Task: estimate the r2SCAN+D3 result for MgFe2O4 (space group Imma) (remark: D3 may have made this false).
Answer: volume 10 Å³ per atom
As measured, MgFe2O4 (P4122) has a volume of 9.98 Å³/atom (diffraction).

Task: estimate the r2SCAN+D4 result for beta-pyrochlore CsOs2O6.
Answer: formation energy from the elements -1.4 eV per atom